DFT results

crystal  space group  theory  V/N [A^3/atom]  experimental value
CoIr3  Pm-3m, #221  PET-OMat-S (machine-learned potential)  13.6  -
Cd6Zn6S9TeSe2  P31m  MACE-MPA-0 (machine-learned potential)  24.6  -
AlMnSi  Pnma, #62  DFT-PBEsol  11.9  -
AlAu2SnSr  P4/nmm, #129  MACE-MPA-0 (machine-learned potential)  23.8  -
LaSiZn  P6_3/mmc, #194  SevenNet-l3i5 (machine-learned potential)  22.7  -
AlB2Ni2  P2/m, #10  DFT-r2SCAN  9.1  -
AuBr6CuRb2  I4/mmm, #139  PET-OMat-S (machine-learned potential)  33.6  -
Cs2SrZn2Se4  C2/m  DFT-PBEsol  30.0  -
BiNa3O4  I4/mmm, #139  DFT-r2SCAN  12.8  BiNa3O4 (P2/c): volume = 13.08 Å³/atom (diffraction)
Pt3Ti2Zn2  R-3m, #166  DFT-PBEsol  15.8  -
ordered Sr3Si0.5Ge0.5O  Pmn2_1, #31  DFT-PBEsol  25.1  -
Ag3Pt  R-3m, #166  DFT-PBEsol  16.0  -
L10 NiPt  P4/mmm, #123  EAM (force field)  12.6  -
HfRuSi2Zr  C2/m, #12  MACE-MPA-0 (machine-learned potential)  16.8  -
As4CdIn4Se  R3m, #160  r²SCAN+rVV10  28.2  -
ordered Sn1.5Ge1.5N4  Imm2, #44  DFT-PBEsol  11.6  -
AlCuPtTi  F-43m, #216  DFT-PBEsol  14.1  -
O2Sn  C2/m, #12  MACE-MPA-0 (machine-learned potential)  13.3  O2Sn (P42/mnm): volume = 11.92 Å³/atom (diffraction)
Ag4Sn  I4/m, #87  DFT-r2SCAN  18.5  -
TiCoAl  P63/mmc  DFT-r2SCAN  13.4  -
GaAl3As2Sb2  Pm  MS2  25.8  -
F8SiSr2  C2/m, #12  DFT-HSE06  14.4  -
AlIrLiNb  F-43m, #216  MACE-MPA-0+D3(BJ) (machine-learned potential)  14.2  -
Ga3Pt2  C2/m, #12  DFT-r2SCAN  16.4  Ga3Pt2 (P-3m1): volume = 15.95 Å³/atom (diffraction)
CsRhSeS  R3m  MACE-MPA-0 (machine-learned potential)  24.7  -
CuIr2O6  P4_2/mnm, #136  DFT-r2SCAN  10.3  -
ordered Cu2SiSe2.5S0.5  Cm, #8  PET-OMAD-S (machine-learned potential)  19.6  -
AsAuSr  P-6m2, #187  DFT-PBEsol  24.4  -
VSn2PtS7Te  Cm  SevenNet-0 (machine-learned potential)  23.4  -
K2NiF4-type Ba2O4Sn  -  DFT-PBEsol  16.2  volume = 16.17 Å³/atom (diffraction)
Ag2BaPd  R-3m, #166  DFT-PBEsol  25.2  -
Ba6ZrO8  Fm-3m  DFT-PBEsol  20.3  -